DFT results

PBE+D4 predicts that the (11-20) surface of InAlCTe [R3m] (3.6 Å film) has an ionization energy of 5.00 eV.
LDA gives a two-dimensional crystal of As1 Ge5 P5 Si1 (remark: doubtful) an ionization energy of 5.87 eV.
PBEsol gives the polar orthorhombic zirconium(IV) oxide (100) surface (10.5 Å film) an ionization energy of 7.35 eV.
PBE predicts that the (10-10) surface of wurtzite GaN [P63mc] (5.6 Å film) has an ionization energy of 5.69 eV. As measured, GaN (P63mc) has an ionisation energy of 7.5 eV (p-type; sum of electron affinity and band gap).
PBEsol gives the As1 Li1 Se2 (110) surface [C2/m, #12] (5.4 Å film) an ionization energy of 5.16 eV.
rev-vdW-DF2 gives a (001) film of Rb2CaH4 (about 15 Å thick, with Br for the outermost H) an ionization energy of 6.01 eV.
PBE predicts that the (010) surface of GeSi3C [Cm] (7.1 Å film) has an ionization energy of 4.78 eV.
PW91 predicts that the (001) surface of rock-salt ZnO [Fm-3m] (14.9 Å film) has an ionization energy of 5.15 eV. Experimentally, ZnO (P63mc) has an ionisation energy of 7.7 eV (hole-blocking layer, quoted as HOMO level).
PBEsol predicts that the Al2 B3 N5 (100) surface [C2, #5] (6.3 Å film) has an ionization energy of 5.77 eV.
PBE+D3(BJ) predicts that a sheet of 2H-SnS2 [P-3m1] (2 layers) has an ionization energy of 6.74 eV. When SnS2 (P-3m1) is measured, the ionisation energy is 6.54 eV.
vdW-DF-cx gives a two-dimensional crystal of Pt1 Se8 Sn3 [C2/m, #12] (2 layers) an ionization energy of 5.81 eV.
PBEsol+D3 gives the As1 Ga3 P1 Sb1 (11-20) surface [P3m1, #156] (8.1 Å film) an ionization energy of 4.81 eV.
HSE06@PBE gives a two-dimensional crystal of O2 Pb1 Sn1 [Pmma, #51] (1 layer) an ionization energy of 5.29 eV.
PBE predicts that the (110) surface of 3C-SiC [F-43m] (18.6 Å film, hydrogen-capped) has an ionization energy of 5.07 eV.
LDA predicts that a sheet of scacchite (MnCl2) [R-3m] (2 layers) (remark: not the ground state) has an ionization energy of 6.37 eV.
PBE predicts that Se-site Sb (Sb_Se) (site 2 of 2) in a sheet of Al6 S1 Se3 Te2 (1 in 9) (remark: doubtful) has an ionization energy of 5.24 eV.
PBEsol gives the Al2 In1 Sb3 (100) surface [I-4m2, #119] (8.9 Å film) an ionization energy of 4.76 eV.
PBE gives the (11-20) surface of Mg2AsI [R3m] (11.2 Å film) an ionization energy of 4.93 eV.
r2SCAN predicts that a (10-10) thin film of potassium hexafluororhodate(IV) (about 10 Å thick, with Rb for the outermost K) has an ionization energy of 5.30 eV.
LDA gives the zinc silicon nitride (11-20) surface [R3m, #160] (6.2 Å film) an ionization energy of 5.84 eV.
r2SCAN predicts that the monoclinic gallium sesquioxide (100) surface (17.9 Å film) has an ionization energy of 7.31 eV.
PBE predicts that a two-dimensional crystal of Ag2 Cl6 Re1 [R-3, #148] (1 layer) has an ionization energy of 6.28 eV.
rVV10 predicts that a sheet of orthorhombic GeS [Pnma] (1 layer) has an ionization energy of 5.12 eV. As measured, GeS (orthorhombic layered, Pnma) has an ionisation energy of 5.74 eV (XPS).
PBEsol+D3(BJ) gives the (100) surface of In2AlP2Sb [Imm2] (8.4 Å film) an ionization energy of 4.88 eV.